Computed values

Sn2HfGeN4 (Cm) by SevenNet-0 (machine-learned potential) → volume 16.0 A^3/atom
In2GaBSb4 (#25) by r2SCAN+SOC → volume 28.8 A^3/atom
V2CdCl6 (#12) by HISS (remark: not the ground state) → calculated electronic band gap 4.10 eV
BaAlInO4 (#173) by r2SCAN meta-GGA (remark: doubtful) → directionally averaged hole effective mass (harmonic mean) 2.772 m_0
Rb2AuCuSe2 (#12), uniaxial ε_[001] = +2%, ε_⊥ = 0 by DFT (PBEsol) → ΔE vs. the undeformed cell 1.808 meV per atom, axial stress under uniaxial loading (tensile positive) 0.828 GPa
YAg3P (#99) by r2SCAN+SOC → DOS within ~0.4 eV of E_F 0.339 states/eV per atom
RuGa2 (#70) by HSE03 → calculated electronic band gap 0.44 eV; vs expt.: optical gap 0.85 eV (298 K)
lanthanum dibromide (#160), biaxial ε_∥ = -1.2%, (0001) plane by vdW-DF3-opt1 → volume 32.0 A^3/atom; vs expt.: unstrained LaBr2 (P63/mmc): volume 33.71 Å³/atom (diffraction)
InAl3P3As (#156) by DFT (PBEsol) → lowest zone-center optical phonon frequency (negative if imaginary) 53.56 cm-1, one-third of the trace of the high-frequency dielectric tensor 9.152, n_avg (long-wavelength limit, mean over directions) 3.025, signed birefringence (n_ε − n_ω) 0.084
MgBi2F8 (#12) by HSE06 hybrid DFT → volume 14.6 A^3/atom
Hf4CN2 (#139) by HSE06 hybrid DFT → volume 13.6 A^3/atom
europium oxychloride (#166) by MACE-MPA-0 (machine-learned potential) → lowest zone-center optical phonon frequency (negative if imaginary) 69.44 cm-1
In2SeS (#156) by rev-vdW-DF2 (remark: without LO-TO splitting) → highest optical phonon frequency at Γ 270 cm-1
epsilon-cobalt monosilicide, uniaxial strain ε = -1.2% along [110] by DFT (PBEsol) → lowest zone-center optical phonon frequency (negative if imaginary) 203.0 cm-1
LaAgCu4 (#216) by DFT (PBEsol) → bulk modulus B 113 GPa
laitakarite (Bi4Se3), uniaxial strain ε = -3% along [1-100] by r2SCAN+D3(BJ) → ΔE vs. the undeformed cell 3.814 meV per atom, axial stress under uniaxial loading (tensile positive) -1.206 GPa
VNb2N3 (#8) by BEEF-vdW → DOS within ~0.2 eV of E_F 0.160 states/eV per atom
SrZrO3 (R-3c) by DFT (PBEsol) (remark: without LO-TO splitting) → highest optical phonon frequency at Γ 791 cm-1
Ag2InAlSeS3 (#1) by DFT (PBEsol) (remark: doubtful) → ε(0) 10.2
HfVW (P3m1) by HSE06 hybrid DFT → calculated electronic band gap 0.00 eV
Ba2ZnCu (#123) by PET-MAD-S 1.6 (machine-learned potential) → volume 31.7 A^3/atom
SnPbGe2 (#26) by r2SCAN meta-GGA (remark: without LO-TO splitting) → highest optical phonon frequency at Γ 226 cm-1
ZrTaAl4 (F-43m) by r2SCAN meta-GGA → DOS within ~0.2 eV of E_F 0.415 states/eV per atom
ZrIrZnIn (#216), uniaxial strain ε = +1% along [110] by HSE06 hybrid DFT (remark: without LO-TO splitting) → highest optical phonon frequency at Γ 203 cm-1
TiAl3-type VPt3, +3% biaxial strain parallel to (100), zero out-of-plane strain by DFT (PBEsol) → lowest zone-center optical phonon frequency (negative if imaginary) 91.25 cm-1
BaSr2CaO4 (Cmmm), -2.4% biaxial strain in the (001) plane, other dimensions held by DFT-LDA → ΔE vs. the undeformed cell 15.62 meV per atom, mean in-plane normal stress in the tension-positive convention -6.691 GPa
ZnBeSe2 (#122), +3% shear deformation between [110] and [001] by r2SCAN meta-GGA → lowest zone-center optical phonon frequency (negative if imaginary) 90.42 cm-1, one-third of the trace of the high-frequency dielectric tensor 6.004, n_avg (long-wavelength limit, mean over directions) 2.450
TiAgAu (#107) by PET-OMat-S (machine-learned potential) → ΔH_f -0.24 eV/atom
YbNi4Cd (#216), biaxial ε_∥ = -1%, (111) plane by HSE06 hybrid DFT → volume 14.1 A^3/atom
NaMgBN2 (#119) by DFT (PBEsol) → m_e* 0.46 m_0
W2CrSe4Te2 (#156), uniaxial strain ε = -3.6% along [0001] by GW (G0W0@HSE06) (remark: not the ground state; doubtful: the differences between the cells may be largely numerical noise or rounding) → calculated minimum direct band gap 1.036 eV
BaMgPF (#129) by N12-SX → calculated electronic band gap 2.32 eV